Calculated properties

- rock-salt SnP (space group Fm-3m): PW91 volume 22.0 Å³ per atom
- 4H-ZnS (space group P63mc, No. 186): GGA-PBE volume 20.3 Å³ per atom [lab value: volume 19.81 Å³/atom (4-layer polytype, diffraction)]
- orthorhombic Zr2SrBaO6 (space group Pmm2, No. 25), -1.5% [001] uniaxial strain: PBEsol0 calculated band gap 5.46 eV
- 21R-SiC, ε = +4.5% along [1-100], all other strain components zero: GFN1-xTB (tight binding) mean electron effective mass 0.58 electron masses [lab value: unstrained SiC (phase not stated): electron mass 0.6 m_e (mean value)]